Task: estimate the PBEsol result for Ti3MoRu2 (P4/mmm).
Answer: bulk modulus 217 GPa

Q: What does HSE06 give for rhombohedral Mg₂CdZnTe₄ (R3m)?
A: The lowest optical phonon at the zone centre (negative if imaginary) is 26.32 cm⁻¹.

Task: estimate the PET-OMat-S (machine-learned potential) result for rhombohedral BaTaP₂ (R-3m).
Answer: bulk modulus 84 GPa

Q: What does HISS give for Hf3S4Te2 (C2/m) (-1% biaxial strain in the (100) plane)?
A: The density of states within about 0.2 eV of the Fermi level is 0.043 states/eV per atom.

Task: estimate the r2SCAN+D3(BJ) result for rhombohedral Sc₃YO₆ (R-3).
Answer: energy of formation -3.81 eV per atom

Q: What does LDA give for BeCu2SiTe4 (I-4) (remark: doubtful: it includes the strain energy of another functional's geometry)?
A: The energy of formation is -0.13 eV per atom.

Q: What does HSEsol give for rhombohedral ordered Sc₀.₂₅Al₀.₇₅N (R3m) (biaxial ε∥ = -0.75%, (0001) plane)?
A: The theoretical band gap is 4.08 eV.

Q: What does optB88-vdW give for orthorhombic MgSiSb₂ (Pna2₁)?
A: The volume is 31.6 Å³ per atom.

Q: What does rVV10 give for rhombohedral SiBr₃ (R-3) (remark: without LO-TO splitting)?
A: The top optical phonon is 525 cm⁻¹.

Q: What does r2SCAN give for tetragonal Cd₂ZnSeTe₂ (I-4m2)?
A: The mean electron mass is 0.10 electron masses.

Task: estimate the PBEsol result for monoclinic Ca₄La₃YZn₄ (Cm) (remark: doubtful: it relaxed to a cell whose proportions differ from the given one's by over 8%).
Answer: density of states within about 0.4 eV of the Fermi level 0.974 states/eV per atom, shear modulus (Hill average) 21.86 GPa, Young's modulus (Hill average) 53.80 GPa, highest zone-centre vibration of the computed cell 194.9 cm⁻¹, energy of mixing from CaLaZn and CaYZn in the I4mm structure 5.236 meV/atom and Poisson's ratio (Hill average) 0.231

Q: What does HSE06 give for triclinic ScAu₄Zn (P-1)?
A: The volume is 17.6 Å³ per atom.

Task: estimate the BLYP result for orthorhombic Li₂MgBr₂Cl₂ (Cmmm).
Answer: theoretical band gap 5.09 eV

Q: What does PBEsol give for rhombohedral Ti₂B (R3m)?
A: The resistivity at 300 K is 66.0 μΩ cm.

Task: estimate the HSE06 result for tetragonal BaCu₂O₂ (I4₁/amd).
Answer: theoretical band gap 2.61 eV

Q: What does optB86b-vdW give for orthorhombic TiRu₂IrAl₂ (Cmmm)?
A: The density of states within about 0.2 eV of the Fermi level is 0.373 states/eV per atom.

Task: estimate the PBEsol result for Hf2TiN2 (R-3m) (+1.12% shear strain between [0001] and [1-100]).
Answer: energy relative to the unstrained cell 0.579 meV/atom and shear stress 1.217 GPa

Q: What does HSE06 give for orthorhombic Si₇C (Amm2) (biaxial ε∥ = -3%, (010) plane)?
A: The theoretical band gap is 0.00 eV.

Task: estimate the HSE06 result for hexagonal MgTi₅ (P-6m2) (5 GPa) (remark: without LO-TO splitting).
Answer: top optical phonon 308 cm⁻¹

Q: What does LDA give for monoclinic YLuGe₂O₇ (C2) (remark: doubtful: it includes the strain energy of another functional's geometry)?
A: The energy of formation is -2.91 eV per atom.

Task: estimate the AK13 result for orthorhombic Rb₂MgICl₃ (Immm).
Answer: hole mass (harmonic mean over directions) 1.829 m_e

Q: What does r2SCAN give for orthorhombic ordered Ge₀.₃Si₀.₇ (Imm2) (+1% strain applied along the [010] axis)?
A: The lowest optical phonon at the zone centre (negative if imaginary) is 85.03 cm⁻¹.

Task: estimate the HSE06 result for orthorhombic TaIr₂B₄ (Immm) (remark: without LO-TO splitting).
Answer: top optical phonon 774 cm⁻¹

Q: What does GFN1-xTB (tight binding) give for orthorhombic ordered PbSe₀.₇₅Te₀.₂₅ (Cmmm)?
A: The volume is 27.0 Å³ per atom.

Task: estimate the HSE06 result for beta-Co2As2O7 (C2/m) (at 15 GPa) (remark: doubtful: the cells may be in different spin or electronic states, so their differences needn't come from the stated change).
Answer: lattice constant b 8.079 Å, lattice constant c 4.693 Å, density 5.344 g/cm³, mean distance to the nearest neighbour 1.724 Å and change in volume -10.35 %

Task: estimate the WC result for hexagonal IrGe (P6₃/mmc).
Answer: density of states within about 0.4 eV of the Fermi level 0.386 states/eV per atom

Task: estimate the r2SCAN result for rhombohedral KPO₃ (R3m).
Answer: hole mass (harmonic mean over directions) 2.956 m_e

Q: What does MACE-MPA-0 (machine-learned potential) give for orthorhombic AuAgO₂ (Pmna) (remark: doubtful: it relaxed to a cell whose proportions differ from the given one's by over 8%)?
A: The volume is 15.5 Å³ per atom.

Task: estimate the r2SCAN+D3(BJ)-ATM result for hexagonal CuCNS (P6₃mc) (biaxial ε∥ = +0.5%, (10-10) plane).
Answer: theoretical band gap 2.16 eV
When unstrained CuCNS (P63mc) is measured, the band gap is 3.6 eV.

Task: estimate the WC result for tetragonal Li₂InAlTe₄ (I-4) (remark: doubtful: it includes the strain energy of another functional's geometry).
Answer: energy of formation -0.62 eV per atom

Q: What does r2SCAN give for Rb2Sb2STeSe2 (P1)?
A: The highest zone-centre vibration of the computed cell is 327.2 cm⁻¹.

Q: What does r2SCAN+D3(BJ) give for trigonal HfZrPtSe₆ (P3m1) (+2.25% shear, axes [11-20] and [1-100]) (remark: without LO-TO splitting)?
A: The top optical phonon is 268 cm⁻¹.